Calculated properties

- tetragonal KLaTi₂O₆ in P4/mmm, No. 123, (001) biaxial strain, ε = +2%: DFT (LDA) lattice constant a 3.864 Å, lattice parameter c 7.902 Å, theoretical density 5.207 g/cm³, mean NN distance 2.090 Å, minimum distance from La to its nearest neighbors 2.645 Å, longest center-to-vertex distance in the La coordination polyhedron 2.778 Å
- orthorhombic Cr₄CN₃ in Cmmm, No. 65: DFT-PBEsol ΔEf -0.36 eV per atom
- tetragonal CePd₂Ga₂ in P4/nmm, No. 129, (110) biaxial strain, ε = -1.5%: PET-OMat-S (machine-learned potential) cell volume per atom 19.4 Å3/atom
- rhombohedral TiV₂RuO₆ in R3, No. 146: MACE-MPA-0 (machine-learned potential) elastic stiffness coefficient c44 74.57 GPa
- orthorhombic Al₄Sb₃As in Amm2, No. 38: HSE06@PBE calculated electronic band gap 1.00 eV
- tetragonal Li₂PbNP in P4/mmm, No. 123: RPBE elastic stiffness coefficient c33 112.7 GPa, elastic stiffness coefficient c44 19.43 GPa
- monoclinic Mo₃Fe₃AlGe in Pm, No. 6, (010) biaxial strain, ε = +0.8%: SCAN density of states within about 0.2 eV of the Fermi energy 0.527 states/eV per atom, spin polarization P close to the Fermi level -8.84 %, maximum spin magnetic moment on a single atom 2.578 μ_B
- orthorhombic InAlPSb in Pmm2, No. 25: AM05 (remark: doubtful: it includes the strain energy of another functional's geometry) ΔEf -0.16 eV per atom
- fcc nickel: optB86b-vdW cell volume per atom 10.6 Å3/atom [observed: volume 10.94 Å³/atom (diffraction)]
- trigonal RuNb₂N₃ in P-3m1, No. 164: MACE-MPA-0 (machine-learned potential) ΔEf -0.43 eV per atom
- TiZrPTe₂, nanosheet, uniaxially strained in-plane by +2.4%, normal to a shortest lattice vector: DFT-PBE density of states within about 0.2 eV of the Fermi energy 0.444 states/eV per atom, elastic strain energy 4.366 meV atom⁻¹, uniaxial stress (tension positive) 2.470 N/m
- MoSSe, nanosheet: DFT-PBE average in-plane Young's modulus Y2D 100.5 N/m